DFT results

compound & symmetry & system & method & remark & result & observed \\
\hline
CuZnGaS3 & C222 & - & r2SCAN & - & calculated density 4.32 g/cc; cohesive energy (E_coh) 3.64 eV per atom & - \\
MgTlBi & Pnma & - & r²SCAN+rVV10 & - & compression modulus 35 GPa & - \\
Hf3Zr2BSb3 & P63/mcm & compare: elements & PBEsol & - & GGA-PBEsol bandgap E_g 0.00 eV & - \\
CuCrO(AsO4) & Pnma & - & r2SCAN & - & theoretical VBM–CBM gap 0.67 eV & - \\
LaRe2Ni9 & R-3m & no spin & r2SCAN & - & E_f 0.00 eV per atom & - \\
Gd2NbB6 & P6/mmm & - & PBE & - & calculated density 7.84 g/cc; energy above the convex hull of competing phases 7 meV atom⁻¹; cohesive energy (E_coh) 6.39 eV per atom; N(E_F) 0.23 per eV per atom & - \\
cesium chromium trichloride & C2221 & - & r²SCAN+rVV10 & - & calculated density 3.68 g/cc; energy above the convex hull of competing phases -14 meV atom⁻¹; cohesive energy (E_coh) 3.58 eV per atom & - \\
CsScO2 & Fd-3m & - & r2SCAN & - & E_f -2.85 eV per atom & - \\
CsCoO2 & I-42d & - & a study of an altermagnet's splitting in HSE06 (with r²SCAN's k-mesh correction) & from a coarse k-mesh & HSE06 mean altermagnetic band splitting 0.019 eV & - \\
Hf2Ir2PbBi & P-4m2 & - & r2SCAN & - & net spin moment 0.00 μB/atom & - \\
Mn2TiO4 & R3m & - & r²SCAN+U & - & highest magnetic moment on any atom 4.07 Bohr magnetons; μ_0M_s 0.00 T; E(lowest non-FM order) − E(FM) -49 meV per magnetic atom & Mn2TiO4 (α, P4122): ordered moment = 4.8 μB (for Mn, Mn II and Mn III sites, neutron diffraction); Mn2TiO4 (β, Fd-3m): saturation moment per atom = 0.071 μB \\
InVF3 & C2/m & - & r²SCAN+U & - & mean atomic volume 19.1 Å³ per atom & - \\
U2ScSb3As2 & I4/mmm & - & r²SCAN+rVV10 & - & net spin moment 0.00 μB/atom & - \\
iron(II) fluoride & Fddd & - & r²SCAN+U & - & mean atomic volume 13.6 Å³ per atom & FeF2 (P42/mnm): volume = 12.16 Å³/atom (diffraction) \\
C15 Laves phase CeIr2 & - & - & PBE & - & net spin moment 0.00 μB/atom & - \\
As2SeS2 & C2/c & - & HSE06 & - & theoretical min. direct gap 1.33 eV & - \\